## hexagonal La2O3 (P-3m1), at 6 GPa
PET-OMAD-S (machine-learned potential) results
remark: doubtful: it relaxed to a cell whose proportions differ from the given one's by over 8%
shear modulus (Hill average): 118.6 GPa
Young's modulus (Hill average): 297.5 GPa
elastic constant C11: 447.4 GPa
elastic constant C12: 80.95 GPa
elastic constant C13: 129.2 GPa
elastic constant C33: 270.7 GPa

## ZB gallium monoarsenide
DFT-PBEsol results
shear modulus (Hill average): 43.10 GPa
Young's modulus (Hill average): 107.1 GPa
elastic constant C11: 109.4 GPa
elastic constant C12: 49.33 GPa
elastic constant C44: 54.91 GPa
Poisson's ratio (Hill average): 0.243
expt.: shear modulus 46.6 GPa, Young's modulus 124 GPa, C11 118.8 GPa (single crystal, 300 K), C12 53.5 GPa (zincblende), C44 59.107 GPa (single crystal, 298 K), Poisson's ratio 0.29 (sphalerite)

## MgZn₂O₃ (No. 156), +1% uniaxial strain along [0001]
DFT-PBEsol results
shear modulus (Hill average): 41.31 GPa
Young's modulus (Hill average): 112.4 GPa
elastic constant C11: 210.8 GPa
elastic constant C12: 106.2 GPa
elastic constant C13: 87.54 GPa

## CuAg₃Br₄ (No. 221)
PET-OMAD-S (machine-learned potential) results
shear modulus (Hill average): 10.13 GPa
Young's modulus (Hill average): 28.67 GPa
highest zone-centre vibration of the computed cell: 151.2 cm⁻¹
Poisson's ratio (Hill average): 0.415
longitudinal speed of sound in a polycrystal: 3.219 km/s
transverse speed of sound in a polycrystal: 1.229 km/s